HfPtSe2Te2 (space group P2/m)
functional: DFT (PBEsol)
V/N: 24.2 Å^3/atom

TaNbNi6 (space group Pmm2), +1.5% (100) biaxial strain
functional: DFT (PBE)
longest Ta–neighbour distance in the first coordination sphere: 2.676 Å
strain perpendicular to the (100) plane: -1.145 %

Mg2TiSiO6 (space group R3), [1-100] axis strained uniaxially by -1%
functional: DFT (PBE)
V/N: 9.7 Å^3/atom

tetragonal rutile vanadium(IV) oxide, [001] axis strained uniaxially by -0.5%
functional: DFT (PBEsol)
cell length a: 4.546 Å
unit cell dimension c: 2.793 Å
mass per unit volume: 4.773 g/cm3
⟨d_NN⟩: 1.904 Å
smallest first-neighbour distance of oxygen: 1.904 Å
longest O–neighbour distance in the first coordination sphere: 1.919 Å
experiment: unstrained VO2 (C4 (rutile type), P42/mnm): density 4.65 g/cm³; unstrained VO2 (rutile, P42/mnm): a = 4.556, c = 2.86 Å (high-temperature form)

TaRuSi (space group Ima2), -1% (001) biaxial strain
functional: DFT (PBEsol)
average DOS within approximately ±0.4 eV of the Fermi level: 0.679 states/eV per atom
E_strain: 3.833 meV atom⁻¹
mean in-plane stress (negative in compression): -4.094 GPa

ScInAlN3 (space group P3m1)
functional: hybrid DFT (HSE06)
calculated E_g (direct): 3.582 eV

Gd2RuAg3 (space group P63/mmc)
functional: PBE+U
enthalpy of formation: -0.10 eV/atom

manganese monoarsenide (space group P63/mmc)
functional: PET-OMat-S (machine-learned potential)
V/N: 15.8 Å^3/atom
experiment: MnAs (Pnma): volume 16.73 Å³/atom (diffraction)

WMoN2 (space group Cm)
functional: DFT (PBE)
average DOS within approximately ±0.4 eV of the Fermi level: 0.394 states/eV per atom

cubic hafnium dioxide (space group Fm-3m)
functional: GW (G₀W₀@LDA)
calculated band gap: 5.53 eV
experiment: HfO2 (phase not stated): band gap 5.6 eV

ScAl3O6 (space group Cm)
functional: vdW-DF
remark: doubtful
CBM effective mass: 1.84 m₀

Ca2Ni2SiO7 (space group P-421m)
functional: PBE+U
net magnetization: 0.00 Bohr magnetons per atom

TiLi2Al (space group Fm-3m)
functional: DFT (PBEsol)
average DOS within approximately ±0.2 eV of the Fermi level: 0.568 states/eV per atom
mean Fermi velocity ⟨v_F⟩: 3.418 10⁵ m/s
VRH shear modulus G: 49.27 GPa
Young's modulus (Voigt–Reuss–Hill average): 116.8 GPa
elastic tensor component C11: 95.69 GPa
elastic tensor component C12: 44.92 GPa

NbMoN2 (space group P-3m1), (10-10) biaxial strain, ε_∥ = +2.4%, ε_⊥ = 0
functional: DFT (PBE)
average DOS within approximately ±0.2 eV of the Fermi level: 0.447 states/eV per atom
mean Fermi velocity ⟨v_F⟩: 5.411 10⁵ m/s
E_strain: 29.47 meV atom⁻¹
mean in-plane stress (negative in compression): 17.64 GPa

CuMnO2 (space group P-1)
functional: DFT (PBEsol)
maximum atom-resolved spin moment: 3.476 μB
experiment: ordered moment 3.05 μB (triclinic, magnetically ordered, powder, for Mn, earlier neutron diffraction)

K4BiPO5 (space group Amm2)
functional: MACE-MPA-0 (machine-learned potential)
V/N: 23.3 Å^3/atom

Ba2TiPbO6 (space group P4/mmm)
functional: DFT (r2SCAN)
remark: doubtful: it includes the strain energy of another functional's geometry
enthalpy of formation: -2.64 eV/atom

CoCu (space group C2/m), [100] axis strained uniaxially by -0.8%
functional: DFT (PBE)
net magnetization: 0.79 Bohr magnetons per atom

anti-NiAs-type niobium mononitride
functional: LAK
average DOS within approximately ±0.2 eV of the Fermi level: 0.290 states/eV per atom
mean Fermi velocity ⟨v_F⟩: 4.257 10⁵ m/s

MgCdC12 (space group P6/mmm), at 15 GPa
functional: DFT (PBEsol)
cell length a: 4.253 Å
unit cell dimension c: 8.473 Å
mass per unit volume: 3.514 g/cm3
⟨d_NN⟩: 1.571 Å
smallest first-neighbour distance of magnesium: 2.270 Å
longest Mg–neighbour distance in the first coordination sphere: 2.270 Å

MnCoPd3Ni3 (space group P-4m2), -1% (001) biaxial strain
functional: CHGNet 0.3.0 (machine-learned potential)
V/N: 12.9 Å^3/atom

Hf2Zr2C3N (space group R-3m)
functional: DFT (PBEsol)
V/N: 12.3 Å^3/atom

VMnAs (space group P4/nmm), +1.5% biaxial strain in the (100) plane
functional: DFT (PBEsol)
remark: doubtful: the cells may differ in a second way, such as a distortion that only some of them made, so their differences needn't come from the stated change
average DOS within approximately ±0.2 eV of the Fermi level: 1.112 states/eV per atom
near-E_F spin polarization: 2.20 %
maximum atom-resolved spin moment: 2.317 μB
E_strain: 0.784 meV atom⁻¹
mean in-plane stress (negative in compression): 0.997 GPa

SnGe (space group F-43m)
functional: DFT (PBEsol)
V/N: 28.5 Å^3/atom